Computed values

According to PBEsol, Li4PbSiP4 in Amm2 has an electronic density of states near the Fermi level (within about 0.2 eV) of 0.225 states/eV per atom.

At the PBEsol level, YSc4GaN6 in P4mm (at 9 GPa) shows a computed band gap Eg of 0.0 eV.

According to PBEsol, As3 Bi1 Mg6 in #166 (remark: without LO-TO splitting) has an ω_max(Γ) of 330 cm-1.

At the r2SCAN+rVV10 level, S1 Se1 Si1 in #156 (on the lattice of GeSSe) shows a directional harmonic mean hole mass ⟨1/mh*⟩⁻¹ of 0.583 m0.

According to SevenNet-l3i5 (machine-learned potential), Ni4 Si1 Sn1 in #187 has a lowest q = 0 optical phonon frequency ν_opt (minus sign if imaginary) of -70.79 cm-1.

According to PBE+D3(BJ), NiPS3 (nickel phosphorus trisulfide) in #12 (-0.5% uniaxial strain along [100]) has a unit-cell edge length a of 5.720 angstrom, a length of lattice vector b of 9.973 angstrom, a lattice constant c of 6.444 angstrom, a mass per unit volume of 3.510 g/cc, an average distance from each atom to its closest neighbor of 2.110 angstrom and a smallest first-neighbour distance of sulfur of 2.038 angstrom. Measurements on NiPS3 (monoclinic layered, C2/m) find a = 5.815, b = 10.087, c = 6.627 Å (powder XRD, on the paper's own axes).

According to PBE+D3(BJ), S3 Te1 V2 in #156 has an electronic density of states near the Fermi level (within about 0.2 eV) of 0.605 states/eV per atom, a spin polarisation in the vicinity of the Fermi level of -46.17 % and a largest local magnetic moment (spin contribution) of 0.763 μ_B.

According to PBE+D3(BJ), Mo1 S4 W1 in #187 (-2.4% uniaxial strain along [11-20]) has an energy relative to the unstrained structure of 7.884 meV per atom and a uniaxial stress (tension positive) of -6.088 GPa.

At the rigid-ion Morse (force field) level, Ge1 O8 Si2 Sn1 in #10 (+3% uniaxial strain along [010]) shows an energy relative to the unstrained structure of 8.086 meV per atom and a uniaxial stress (tension positive) of 8.944 GPa.

At the r2SCAN level, Co2 Sn1 Zr1 in #225 (on the lattice of TiCo2Sn) shows a Debye temperature ΘD from the average sound velocity of 478.7 K.

At the PBE level, Co2 Fe2 Ni1 Pt1 in #99 (+3.6% biaxial strain in the (001) plane) shows a unit-cell edge length a of 2.972 angstrom, a lattice constant c of 8.406 angstrom, a mass per unit volume of 10.81 g/cc, an average distance from each atom to its closest neighbor of 2.482 angstrom, a smallest first-neighbour distance of nickel of 2.424 angstrom and a maximum distance from Ni to its first-shell neighbors of 2.972 angstrom.

According to PET-OMat-S (machine-learned potential), AgIn in P-6m2 (+3% biaxial strain in the (0001) plane) has a mean atomic volume of 22 Å³ per atom.

According to PBE, Ce1 Cu2 Ge2 in #139 (+2.25% biaxial strain in the (001) plane, other dimensions held) has an average distance from each atom to its closest neighbor of 2.643 angstrom, a smallest first-neighbour distance of cerium of 3.267 angstrom and a maximum distance from Ce to its first-shell neighbors of 3.325 angstrom.

At the PET-OMat-S (machine-learned potential) level, Hf1 Mn5 O6 in #174 (remark: not the ground state) shows a lowest q = 0 optical phonon frequency ν_opt (minus sign if imaginary) of 85.67 cm-1.

At the PBEsol level, Hf1 N5 Ti4 in #166 (+2% biaxial strain in the (0001) plane, other dimensions held) shows an electronic density of states near the Fermi level (within about 0.2 eV) of 0.427 states/eV per atom, an energy relative to the unstrained structure of 15.29 meV per atom and an average of the two in-plane principal stresses (tension taken as positive) of 12.37 GPa.

At the PBEsol level, Cs1 F1 Ge1 I2 in #123 shows a computed band gap Eg of 0.5 eV.

At the PBE+D3(BJ) level, Hf1 Pt1 Se4 in #10 shows a mean atomic volume of 22 Å³ per atom.

According to PBE, C1 Cr3 Re1 Zr9 in #194 has a largest local magnetic moment (spin contribution) of 0.000 μ_B.

At the r2SCAN level, Co2 Ni1 Ru1 Si8 in #47 (+1.5% biaxial strain in the (001) plane) shows a mean atomic volume of 13 Å³ per atom.

According to LDA, a two-dimensional (2D) nanosheet of Br4 Fe1 Mn1 has a work function Φ of 5.6 eV.

According to PBEsol, O6 Pb2 Sc1 Ta1 in #38 has a directional harmonic mean hole mass ⟨1/mh*⟩⁻¹ of 0.570 m0, a Voigt–Reuss–Hill shear modulus of 53.35 GPa, an E_VRH of 139.5 GPa, a ν (Hill average) of 0.308 and a longitudinal sound velocity vl (polycrystalline) of 4.629 km/s.

According to MEAM (force field), Co2 Cu1 in #164 (+3% biaxial strain in the (0001) plane, other dimensions held) has an energy relative to the unstrained structure of 25.97 meV per atom and an average of the two in-plane principal stresses (tension taken as positive) of 11.15 GPa.

At the PBEsol level, Ag3 Al8 Ti1 in #21 shows an electronic density of states near the Fermi level (within about 0.4 eV) of 0.434 states/eV per atom.

At the PBEsol level, wurtzite mercury telluride (at 0.5 GPa) shows a mean atomic volume of 34 Å³ per atom. Measurements on HgTe (F-43m) at ambient pressure find a volume of 33.70 Å³/atom (diffraction).